First-principles data

Formula & Space group & Case & experiment & Method & Remark & Result \\
\hline
MnAl$_{6}$ & Cmcm & - & - & rMS-RPBEl & - & density of states N(E) averaged over approximately E$_{F}$ ± 0.4 eV 0.305 states/eV per atom \\
TiIrCoSi & F-43m & - & - & SevenNet-0 (machine-learned potential) & not the ground state & lowest q = 0 optical phonon frequency ν$_{opt}$ (minus sign if imaginary) 79.36 cm⁻¹ \\
WSnF$_{5}$ & C2/c & (100) slab, 8.4 Å slab & - & LDA & - & theoretical band-gap energy 0.0 eV \\
Sn$_{2}$Zr$_{3}$Se$_{8}$ & C2/m & (110) slab, 20.0 Å slab & - & HISS & - & E$_{vac}$ − E$_{VBM}$ 5.8 eV \\
MgNi2IrO6 & R3 & neutral Ni vacancy (site 2 of 2), 40-atom cell, from the pure elements & - & PBEsol & doubtful & E$_{form}$ 1.9 eV \\
Nb$_{2}$Au$_{3}$ & I4/mmm & - & - & SevenNet-0 (machine-learned potential) & - & formation energy -0.2 eV atom⁻¹ \\
scheelite SrWO$_{4}$ & I4$_{1}$/a & substitutional Pt on the W site, 25% Pt-doped & - & HSE06 & - & theoretical max. energy gap near E$_{F}$ 1.900 eV; theoretical gap between the highest occupied and lowest unoccupied levels 1.900 eV; total spin moment per cell 2 μB; maximum spin magnetic moment on a single atom 0.514 μB \\
Ba$_{2}$BiTaO$_{6}$ & R-3 & substitutional Zn on the Bi site, 1-in-4 replacement & Ba2BiTaO6 (R-3): band gap = 3.2 eV (film, 40 nm, optical absorption) & HSE06 & - & theoretical max. energy gap near E$_{F}$ 3.359 eV; theoretical gap between the highest occupied and lowest unoccupied levels 0.000 eV \\
double perovskite Ba2YSbO6 & Fm-3m & Lu substituting for Y, 1 in 4 & - & HSE06 & - & a-axis length 8.400 Å; average nearest-neighbor distance at the 6-coordinate dopant site 2.203 Å; volume change per atom -0.486 % \\
V$_{4}$Mo$_{5}$ & I4/mmm & - & - & PBEsol & - & elastic constant C$_{33}$ 440.3 GPa; elastic constant C$_{44}$ 74.26 GPa; Poisson's ratio ν$_{H}$ in the Hill approximation 0.325; v$_{L}$ (polycrystal) 6.504 km s⁻¹; speed of sound (shear waves, polycrystal) 3.311 km s⁻¹; θ$_{D}$^el 456.3 K \\
Ta$_{2}$NbRu$_{3}$ & P4/mmm & - & - & r²SCAN & - & a-axis length 3.067 Å; lattice constant c 10.17 Å; D$_{calc}$ 13.16 g/cc; ⟨d$_{NN}$⟩ 2.695 Å; closest atom–atom distance 2.635 Å \\
Rh3CuZn2 & - & (010) film, about 13 Å thick ({110} on the underlying cubic axes), with Au for the outermost Cu & - & HSEsol & - & theoretical band-gap energy 0.0 eV \\
Nb4NiAs & P4/mcc & Ti substituting for Nb, 1 in 16 & - & PET-OMat-S (machine-learned potential) & - & ΔE$_{sub}$ -0.4 eV \\
Sb4STe5 & C2/m & sheet, 1 layer & - & HSE06+D3 & - & theoretical minimum direct band gap 1.148 eV \\
CaAg$_{2}$ZnF$_{8}$ & C2/m & - & - & r2SCAN+D3(BJ) & - & mean atomic volume 14 Å³/atom \\
V$_{3}$W & Fm-3m & (110) slab, 6.4 Å slab & - & LDA+SOC & - & theoretical band-gap energy 0.0 eV \\
CaIrGaAl & C2/m & (001) surface, 21.3 Å film & - & OFR2 & - & density of states N(E) averaged over approximately E$_{F}$ ± 0.2 eV 0.549 states/eV per atom \\
Ba$_{2}$Mg$_{6}$In & C2/m & (100) slab, 10.6 Å slab & - & HISS & - & theoretical band-gap energy 0.0 eV \\
B2 RbH & - & neutral H vacancy, 32-atom host supercell & - & r²SCAN & - & total spin moment per cell 1 μB; maximum spin magnetic moment on a single atom 0.014 μB \\
2H-TaS$_{2}$ & - & substitutional Rh on the Ta site, 1-in-8 replacement & - & HISS & doubtful: the cells may differ in a second way, such as a distortion that only some of them made, so their differences needn't come from the stated change & density of states N(E) averaged over approximately E$_{F}$ ± 0.4 eV 0.243 states/eV per atom \\
tetragonal VIr & - & (101) slab, 17.4 Å slab & - & PBEsol & - & E$_{vac}$ − E$_{F}$ 4.6 eV \\
SrPt$_{3}$ & R-3m & neutral Sr vacancy (20-fold site), Pt-rich environment, 36 atoms per supercell & - & HSE06 & doubtful: it includes the strain energy of another functional's geometry & E$_{form}$ 1.4 eV \\
Rb$_{2}$Hg$_{4}$ScAlTe$_{8}$ & P222 & - & - & PBEsol & - & mean atomic volume 36 Å³/atom \\
HfSe$_{3}$ & P2$_{1}$/m & substitutional Rh on the Se site (site 1 of 3), 1-in-24 replacement & - & r2SCAN+D3(BJ) & - & theoretical gap between the highest occupied and lowest unoccupied levels 0.000 eV \\
Hf3Zr4Sc5Co2Bi4 & Amm2 & - & - & r²SCAN & - & formation energy -0.4 eV atom⁻¹ \\
AgC$_{6}$F$_{5}$ & Cmcm & substitutional B on the C site (site 1 of 4), 4.17% B-doped & - & rev-vdW-DF2 & - & total spin moment per cell 1 μB; maximum spin magnetic moment on a single atom 0.147 μB \\
ilmenite-type MgGeO3 & R-3 & (10-11) surface, 16.4 Å film & - & TASK & - & E$_{vac}$ − E$_{VBM}$ 6.0 eV \\
Cd4As3P5 & P1 & - & - & HSE06 & - & theoretical band-gap energy 2.0 eV \\
CoNi$_{5}$ & P4/mmm & (110) slab, 3.5 Å slab & - & PBEsol & - & ⟨d$_{NN}$⟩ 2.351 Å; film thickness t from the outermost nuclear positions 1.621 Å; closest atom–atom distance 2.312 Å \\
Cu$_{3}$AsSe$_{4}$ & I-42m & substitutional vanadium on the Cu site (site 2 of 2), 6.67% V-doped & - & PBEsol & - & density of states N(E) averaged over approximately E$_{F}$ ± 0.4 eV 0.384 states/eV per atom \\
Ni$_{3}$O$_{4}$ & I4$_{1}$/amd & substitutional N on the O site, 1-in-16 replacement & - & PBEsol & doubtful & density of states N(E) averaged over approximately E$_{F}$ ± 0.4 eV 0.504 states/eV per atom; spin polarization near the Fermi level -59.73 %; total spin moment per cell 1.013 μB; maximum spin magnetic moment on a single atom 1.106 μB \\
permingeatite (Cu$_{3}$SbSe$_{4}$) & - & - & - & AM05 & - & density of states N(E) averaged over approximately E$_{F}$ ± 0.4 eV 0.379 states/eV per atom \\